DFT results

Formula  Space group  System  Method  Remark  Result  observed
rutile SnO2  P4_2/mnm  -  DFT (PBEsol)  -  density 6.884 g/cm³; mean distance to the nearest neighbour 2.062 Å; lattice constant a 4.762 Å; lattice constant c 3.206 Å; mean distance from the Sn site to its 6 nearest neighbours 2.065 Å  density 6950 kg/m³ (tetragonal, 293 K), a = 4.74, c = 3.187 Å (powder, room-temperature XRD)
InAlAsSb  R3m  biaxially strained by -3.6% in the (0001) plane, cell otherwise fixed  DFT (PBEsol)  doubtful: the gap is so narrow that the bands may be crossed or inverted  calculated smallest direct gap 0.103 eV  -
B2 CoFe  -  at 1.5 GPa  DFT (PBEsol)  -  volume 11.0 Å³/atom  CoFe (Pm-3m) at ambient pressure: volume 11.66 Å³/atom (diffraction)
Sr3ZrTi2O9  P4/mmm  +2% biaxial strain in the (110) plane  DFT (PBEsol)  -  volume 13.0 Å³/atom  -
Cs6OCl4  R-3c  -  HSE06 hybrid DFT  -  calculated band gap 3.08 eV  -
PbSiCl6  P312  sheared by +0.75% between the [11-20] and [0001] axes  PBEsol+D3  -  energy relative to the unstrained cell 0.007 meV/atom; shear stress 0.010 GPa  -
BaPbTi2O6  I4mm  -  PBE+U  -  calculated band gap 2.46 eV  -
SnZrSi2O8  Amm2  at 1.5 GPa  DFT (PBE)  doubtful  hole mass (harmonic mean over directions) 2.117 m_e  -